DFT results

* NiSi2Ti (No. 31): HSE06 calculated band gap 0.00 eV
* HfIn2MgO6 (No. 146), -4.5% uniaxial strain along [11-20]: r²SCAN energy relative to the unstrained cell 15.45 meV/atom, uniaxial stress, positive in tension -8.650 GPa
* Al3GeRu4 (No. 229): r²SCAN bulk modulus 232 GPa
* ordered NaBr0.25Cl0.75 (No. 221): LDA energy of mixing from NaBr and NaCl in the Fm-3m structure 10.22 meV/atom
* Br4In2NaRb (No. 10): GGA-PBEsol energy of formation -1.19 eV per atom
* Ac4N2SeO2 (C2/m): AM05 (remark: doubtful: it includes the strain energy of another functional's geometry) energy of mixing from Ac4N2O3 and Ac4N2Se3 in the C2/m structure 58.40 meV/atom
* CsKO3Sn2 (No. 5): r²SCAN density 4.515 g/cm³, mean distance to the nearest neighbour 2.329 Å, lattice constant a 12.37 Å, lattice constant b 8.770 Å, lattice constant c 8.737 Å, β of the conventional cell 134.8 °
* Ba2CdO6Sb (No. 225): WC density of states within about 0.2 eV of the Fermi level 0.951 states/eV per atom
* CoCuPt2 (No. 47): HSE06 calculated band gap 0.00 eV
* HgMnSeTe (No. 156): PET-OMat-S (machine-learned potential) (remark: not the ground state; without LO-TO splitting) top optical phonon 219 cm⁻¹
* HfSe2 (No. 14): DD-RSH-CAM calculated smallest direct gap 1.593 eV [expt.: HfSe2 (1T, P-3m1): smallest direct gap = 2.02 eV (reflectivity)]
* Al4InPtY (No. 123): AM05 (remark: doubtful: it includes the strain energy of another functional's geometry) energy of formation -0.58 eV per atom
* SrSi2 (P-3m1): GGA-PBEsol lowest optical phonon at the zone centre (negative if imaginary) 157.5 cm⁻¹, resistivity from phonons at 300 K (in the basal plane) 19.06 μΩ cm, resistivity from phonons at 300 K (along c) 33.77 μΩ cm, electron-phonon coupling constant λ 0.247, electrons' mean free path at 300 K 13.60 nm
* La3AgN3 (P4/mmm): BEEF-vdW volume 19.0 Å³ per atom
* rock-salt OZn, -0.75% biaxial strain in the (110) plane: DD-RSH-CAM calculated smallest direct gap 4.638 eV [expt.: unstrained OZn (P63mc): band gap = 3.34 eV]
* AsGa5P2Sb2 (No. 119), on the lattice of In5P2AsSb2: HSE06 calculated band gap 0.00 eV